Computed values

## MoW2O9 (#65), (010) in-plane biaxial strain of -1%
PET-MAD-S 1.6 (machine-learned potential) results
volume: 14.6 Å³/atom

## NbSi4C3Ge2 (#156)
rVV10 results
volume: 14.7 Å³/atom

## ordered Cd0.2Zn0.8Te (#119)
Stillinger-Weber (force field) results
volume: 29.4 Å³/atom

## SrCaO2 (P-6m2)
PBE+D3 results
volume: 15.6 Å³/atom

## ordered Hf0.5Ti0.5VSi4 (#8)
r2SCAN results
volume: 14.1 Å³/atom

## VSi (Amm2), -1% uniaxial strain along [001]
PBEsol results
volume: 12.8 Å³/atom

## CrZrHfN3 (#44)
PBE results
remark: doubtful
volume: 11.0 Å³/atom

## Ni2GeO4 (#227)
r2SCAN results
volume: 9.9 Å³/atom

## ordered Hf1.5Zr1.5Al3C5 (#156)
PBE results
volume: 12.2 Å³/atom

## Ruddlesden-Popper Fe2Sr3O6, (110) in-plane biaxial strain of +1.2%
PET-OMat-S (machine-learned potential) results
volume: 14.6 Å³/atom

## MoRe2O9 (#65)
MACE-MPA-0 (machine-learned potential) results
volume: 15.3 Å³/atom

## La4O3S3 (P2/m), at 1.5 GPa
PET-MAD-S 1.6 (machine-learned potential) results
volume: 21.3 Å³/atom

## WC-type MoN
PET-MAD-S 1.6 (machine-learned potential) results
volume: 10.1 Å³/atom
experimental value: MoN (P63mc): volume 10.01 Å³/atom (diffraction)

## Ge2N2O (#44)
PBE+D3(BJ) results
volume: 13.8 Å³/atom
experimental value: Ge2N2O (Cmc21): volume 13.68 Å³/atom (diffraction)

## CuTlSe2 (I-42d)
PET-OMAD-S (machine-learned potential) results
volume: 25.1 Å³/atom
experimental value: volume 24.81 Å³/atom (diffraction)

## ordered PbZr0.5Ti0.5O3 (#25)
PW91 results
volume: 14.3 Å³/atom

## In2Al2As3Sb (Pm)
PBEsol+D3(BJ) results
volume: 26.2 Å³/atom

## SnMgLi2Ge2 (#160)
PET-OMat-S (machine-learned potential) results
volume: 21.5 Å³/atom

## TaNb2Co8Ni (Pmm2)
MACE-MPA-0 (machine-learned potential) results
volume: 12.2 Å³/atom

## Ge5C7 (#8), (010) in-plane biaxial strain of -1.5%
PET-OMAD-S (machine-learned potential) results
volume: 12.0 Å³/atom

## PbSc2Si (#31)
PBE results
volume: 22.1 Å³/atom

## ordered SrZr0.5Ti0.5O3 (#123)
r2SCAN results
volume: 13.2 Å³/atom

## Bi2LaLi (#129), +0.75% strain applied along the [110] axis
r2SCAN results
volume: 28.8 Å³/atom

## TiSi (#65), P = 2.5 GPa
r2SCAN results
volume: 14.2 Å³/atom

## zinc-blende InP (F-43m)
LDA results
volume: 24.8 Å³/atom
experimental value: volume 25.27 Å³/atom (diffraction)

## HgGeO3 (#155), (0001) in-plane biaxial strain of -3%
PBEsol results
volume: 11.4 Å³/atom

## InAuCl4 (#12)
PBEsol+D3 results
volume: 23.0 Å³/atom

## Sn2Ni3Ag3 (#25)
AM05 results
volume: 15.5 Å³/atom

## InTl (#74)
LDA results
volume: 26.2 Å³/atom

## Li2GaAlO4 (C2/m)
r2SCAN results
volume: 8.4 Å³/atom

## ZrGe3O8 (#21), (001) in-plane biaxial strain of +1%
PET-OMat-S (machine-learned potential) results
volume: 11.9 Å³/atom

## Al2GaAs3 (#44), -3.6% strain applied along the [100] axis
LDA results
volume: 22.0 Å³/atom